Calculated properties

r2SCAN gives a Nb_W center in δ-tungsten mononitride (1 out of 18) a DOS within ~0.4 eV of E_F of 0.491 states/eV per atom.
PBE predicts that Al₂InSb₃(11-20) surface (P3m1) (6.6 Å slab) has a valence band maximum below the vacuum level of 4.78 eV.
PBE gives CoFe₃(010) surface (Cmmm) (6.0 Å slab) a DOS within ~0.2 eV of E_F of 0.918 states/eV per atom, a spin polarisation near the Fermi level of -58.45 % and a maximum local spin moment of 2.728 Bohr magnetons.
RPBE gives the (110) surface of HfTiNbN3 (I4mm) (6.6 Å film) (remark: doubtful: it includes the strain energy of another functional's geometry) a γ_surf of 1.14 J/m2.
r²SCAN+rVV10 predicts that a sheet of 3R-molybdenum disulphide (R3m) (5-layer) (remark: doubtful) has a valence band maximum below the vacuum level of 5.60 eV. Experiment gives MoS2 (2H monolayer, P63/mmc) an ionisation energy of 6.02 eV (monolayer, UPS).
PBEsol gives a Fe_Zn center (site 1 of 2) in ordered Mg₀.₂Zn₀.₈O (Imm2) (x_Fe = 25%) (remark: doubtful: the moment doesn't fit the electron count, so bands are partly filled on this k-mesh) a net spin magnetic moment per cell of 4.152 Bohr magnetons and a maximum local spin moment of 3.221 Bohr magnetons.
r2SCAN gives a Zn_In center in tetragonal thallium indium diselenide (I4/mcm) (1 out of 8) a unit-cell parameter a of 8.066 angstrom, a cell length c of 6.885 angstrom, a mean distance between the dopant and its 4 nearest neighbours of 2.522 angstrom and a relative variation of the volume per atom of -3.021 %.
PBEsol gives ferroelectric sodium nitrite a volume per atom of 13.3 A^3/atom. Experimentally, it has a volume of 13.83 Å³/atom (diffraction).
PET-OMat-S+D3(BJ) (machine-learned potential) predicts that sinoite (disilicon dinitride oxide) has a volume per atom of 11.9 A^3/atom. In the lab, Si2N2O (Cmc21) shows a volume of 11.76 Å³/atom (diffraction).
PBEsol gives wurtzite InN (P63mc) a unit-cell parameter a of 3.531 angstrom and a cell length c of 5.704 angstrom. In the lab, it shows a = 3.54, c = 5.71 Å (wurtzite).
optB88-vdW gives NiPdGe₂(100) surface (Pmn2₁) (14.3 Å slab) (remark: doubtful: it includes the strain energy of another functional's geometry) a γ_surf of 1.37 J/m2.
PBEsol gives CuAl₂(10-10) surface (P-3m1) (12.5 Å slab) (remark: doubtful: it includes the strain energy of another functional's geometry) a γ_surf of 1.24 J/m2.
PBE predicts that CuNiTi(110) surface (I4mm) (10.8 Å slab) (remark: doubtful: it includes the strain energy of another functional's geometry) has a γ_surf of 1.92 J/m2.
PBEsol gives the (11-20) surface of Cd3S2Se (P-3m1) (5.8 Å film) a DOS within ~0.2 eV of E_F of 0.342 states/eV per atom.
PBEsol gives the (100) surface of KMgBi (P4/nmm) (9.7 Å film) an E_vac − E_CBM of 2.96 eV.
PBE gives 4H-germanium(0001) surface (P6₃/mmc) (6.7 Å layer with hydrogen surface passivation) a nucleus-to-nucleus film thickness excluding hydrogen atoms of 4.044 angstrom and a shortest distance between non-H atoms of 2.470 angstrom.
PBEsol gives orthorhombic dicobalt phosphide a unit-cell parameter a of 5.410 angstrom, a unit-cell parameter b of 3.468 angstrom, a cell length c of 6.526 angstrom, a ρ of 8.073 g cm⁻³, a mean NN distance of 2.161 angstrom and a shortest interatomic contact of 2.124 angstrom. In experiments on it, a = 5.646, b = 3.513, c = 6.608 Å (diffraction, on the paper's own axes) and the density is 7.546 g/cm³ (x-ray).
WC predicts that a Seᵢ⁰ center in marcasite-type iron diselenide (Pnnm) (24-atom supercell, Se-rich conditions) (remark: doubtful: it includes the strain energy of another functional's geometry) has an E_f of 4.40 eV.
PBEsol gives a Pd_Ni center (site 4 of 4) in Ni₇Pt (C2/m) (x_Pd = 14.3%) a DOS within ~0.4 eV of E_F of 1.479 states/eV per atom, a spin polarisation near the Fermi level of -58.62 %, a net spin magnetic moment per cell of 4.722 Bohr magnetons and a maximum local spin moment of 0.784 Bohr magnetons.
PBE+D3(BJ) predicts that the (010) surface of Ga3PAsSb (Cm) (6.2 Å film) has a computed direct band gap of 0.736 eV.
PET-MAD-S 1.6 (machine-learned potential) gives a sheet of ordered ZrTe₀.₅Se₁.₅ (remark: doubtful: the cell and its end members may not have kept one structure) an alloy formation energy referenced to the corresponding ZrTe₂ and ZrSe₂ sheets of 3.236 meV atom⁻¹.
PBEsol gives a neutral Se vacancy in Ge3SSeTe (P3m1) (24-atom cell) an average outward displacement of the defect's nearest neighbors of -0.216 angstrom and a greatest distance moved by any host atom of 0.741 angstrom.
optB88-vdW predicts that a Vac_Sn⁰ center in tetragonal tin monoxide (32-atom simulation cell, -0.75% equibiaxial strain parallel to (001)) has a DOS within ~0.4 eV of E_F of 0.118 states/eV per atom.
PBEsol gives the (100) surface of rutile VO2 (P42/mnm) (9.1 Å film) a γ_surf of 0.70 J/m2.
PBEsol gives Pb₃S₂Se(11-20) surface (P-3m1) (8.4 Å slab) a mean NN distance of 2.747 angstrom, a slab thickness d between the centres of the outermost atoms of 6.334 angstrom and a shortest interatomic contact of 2.719 angstrom.
EAM (force field) predicts that Mo₅W₂ (R-3m) has an elastic stiffness c44 of 138.9 GPa, a Poisson's ratio (Hill) of 0.304, a longitudinal acoustic velocity (polycrystalline average) of 6.095 km s⁻¹, a transverse wave speed c_T in a polycrystalline solid of 3.231 km s⁻¹ and a θ_D from elastic constants of 428.7 K.
r2SCAN predicts that sodium selenate(010) surface (Fddd) (5.2 Å slab) has a mean NN distance of 1.848 angstrom, a slab thickness d between the centres of the outermost atoms of 4.381 angstrom and a shortest interatomic contact of 1.646 angstrom.
PBEsol gives the (10-10) surface of NaSnSb (P63mc) (3.7 Å film) a mean NN distance of 2.881 angstrom, a slab thickness d between the centres of the outermost atoms of 4.277 angstrom and a shortest interatomic contact of 2.789 angstrom.
r2SCAN predicts that sodium lutetium sulfide (R-3m) has a unit-cell parameter a of 3.885 angstrom and a cell length c of 19.82 angstrom. Experimentally, it has a = 3.885, c = 19.87 Å (α-NaFeO2 type, X-ray diffraction).
HSE06 gives ordered Zr₀.₅Ti₀.₅O₂(100) surface (I-4m2) (5.9 Å slab) a valence band maximum below the vacuum level of 7.69 eV.
PBE predicts that a sheet of PbSnO₂ (P4/nmm) (4-layer) has a computed direct band gap of 1.736 eV.
PBEsol gives a Vac_B⁰ center (site 2 of 3) in Al₂GaB₃N₆ (Cm) (supercell of 36 atoms) (remark: doubtful: the moment doesn't fit the electron count, so bands are partly filled on this k-mesh) a computed maximum bandgap in the neighbourhood of the Fermi energy of 3.494 eV and a computed electronic gap between occupied and empty levels of 0.000 eV.